| Crystal | Symmetry | System | Method | Remark | Result | observed |
|---|---|---|---|---|---|---|
| Pd2CoAu | P4/mmm | - | optB86b-vdW | - | net moment 0.63 μB per atom | - |
| orthorhombic Sn2Ge4SiC | Fmm2 | - | HSE03 | without LO-TO splitting | top optical phonon 567 cm⁻¹ | - |
| orthorhombic VRh2Ag | Ama2 | - | DFT-PBEsol | - | density of states within about 0.2 eV of the Fermi level 0.636 states/eV per atom; shear modulus (Hill average) 84.29 GPa; Young's modulus (Hill average) 224.6 GPa; Poisson's ratio (Hill average) 0.333; longitudinal speed of sound in a polycrystal 5.567 km/s; transverse speed of sound in a polycrystal 2.789 km/s | - |
| Ti4Fe | I4/m | +1.6% biaxial strain in the (001) plane | DFT-PBEsol | without LO-TO splitting | top optical phonon 270 cm⁻¹ | - |
| orthorhombic Ti3Mo5 | Cmmm | - | EAM (force field) | - | bulk modulus 193 GPa | - |
| rhombohedral Ga3Al2N2P3 | R3m | - | hybrid DFT (HSE06) | - | calculated band gap 0.00 eV | - |
| tetragonal TiCuAl | P4/nmm | on the lattice of VCuAl | DFT-PBEsol | - | resistivity times mean free path, ρλ (along c) 17.75 10⁻¹⁶ Ω m² | - |
| rhombohedral TlAlPAs | R3m | - | r2SCAN+D3(BJ)-ATM | - | volume 24.8 Å³ per atom | - |
| rhombohedral In4SiGe3O14 | R-3m | - | WC | - | calculated smallest direct gap 1.445 eV | - |
| tetragonal Lu2PdAg | P4/mmm | - | MACE-MPA-0 (machine-learned potential) | without LO-TO splitting | top optical phonon 93 cm⁻¹ | - |
| β-moly disilicide | - | -1.2% biaxial strain in the (10-10) plane | BEEF-vdW | - | volume 13.2 Å³ per atom | unstrained MoSi2 (I4/mmm): volume 13.42 Å³/atom (diffraction) |
| CaLaPt4 | Immm | - | DFT-PBEsol | - | energy of formation -0.81 eV per atom | - |